| formula | symmetry | system | measured | method | remark | result |
|---|---|---|---|---|---|---|
| hexagonal iron germanide | P6/mmm | - | FeGe (cubic B20, P213): saturation moment per atom = 0.5 μB | r²SCAN+rVV10 | the magnetic order is undecided | magnetic moment per atom 0.0 μB/atom |
| Cu2InAlTe4 | I-4 | - | - | derived from AMSET without the carriers' screening of phonons (r²SCAN's bands fitted to HSE06's, with spin-orbit coupling), and from the phonons' Boltzmann equation (r²SCAN+rVV10) | - | peak p-type ZT at 600 K with the lattice thermal conductivity scaled from 300 K 0.317 |
| BaMnTeO6 | P312 | temperature: 300 | - | Boltzmann equation in PET-OMat, on a structure that the potential relaxed and DFT didn't | without scattering by spins | average κL at 300 K (MLIP, BTE) 5.40 W/m-K; lattice thermal conductivity (LTC) along the highest-LTC direction, MLFF-based BTE, 300 K 6.27 W/m-K; κL along the lowest-κ direction at 300 K (MLIP, BTE) 3.64 W/m-K; ratio of κL along the most conductive direction to that along the least conductive at 300 K (Boltzmann transport, ML interatomic potential) 1.72; average isotopically pure lattice thermal conductivity at 300 K (BTE, machine-learning potential) 5.45 W/m-K; phonon thermal conductivity along a at 300 K from the BTE with MLIP force constants 6.27 W/m-K |
| orthorhombic indium monosulfide (141) surface | - | - | - | r²SCAN+rVV10 | - | surface energy σ 0.8 J/m² |
| LuCuTe2 | P3m1 | (11-20) surface | - | r²SCAN | - | surface energy σ 0.5 J/m² |
| BaCaGe | Pnma | - | - | HSE | - | hole Fermi surface complexity factor (HSE06) 3.7; minimum effective mass of holes over all directions at the HSE06 level 0.74 mₑ; largest principal hole effective mass (HSE06) 5.04 mₑ; min[E_VB1(k) − E_VB2(k)] for the top two valence bands near the VBM (HSE06) 0.09 eV; assured hole Fermi surface complexity factor (HSE06) 3.7; assured HSE06 hole DOS effective mass 2.75 mₑ |
| Ti3Pt2Zn | Pmma | (101) surface | - | r²SCAN | - | electron work function 4.0 eV |
| ZnAl2Se2S2 | C2 | - | - | HSE | - | calculated smallest direct gap 3.61 eV |
| Sc3AlB4 | P-6m2 | - | - | r²SCAN | - | crystal density 3.35 g cm⁻³; energy relative to the most stable decomposition products 67 meV/atom; cohesive energy Ec 5.79 eV/atom; N(EF) 0.52 per eV per atom |
| Tm2Mn3Ge5 | P4/mnc | - | - | r²SCAN | - | G 47 GPa; Young's modulus (Y) 119 GPa |
| Ba3Pd4As4 | Pmmm | - | - | r²SCAN | - | line resistivity at 8 nm linewidth and 300 K (square cross-section, r2SCAN with any spin-orbit coupling correction) 51.7 uOhm cm; electron Drude lifetime τD at T = 300 K from r2SCAN, with spin–orbit correction if any 10.7 fs; phonon contribution to the resistivity at 77 K from Ziman's formula with the r2SCAN functional and any spin-orbit coupling (SOC) correction 8.78 uOhm cm; r²SCAN intraband plasma frequency with spin-orbit coupling correction, if any 3.12 eV; d ln ρe-ph/dT at T = 300 K (r2SCAN, SOC-corrected where applicable) 0.351 % per K; resistivity anisotropy ρ_max/ρ_min (r2SCAN, with any spin-orbit correction) 1.96 |
| Pb3SnTe4 | P4/mmm | - | Sn0.25Pb0.75Te (alloy, Fm-3m): electronic permittivity = 38 (film, 300 K, infrared reflectivity) | r²SCAN | - | high-frequency dielectric constant ε∞ 28.24 |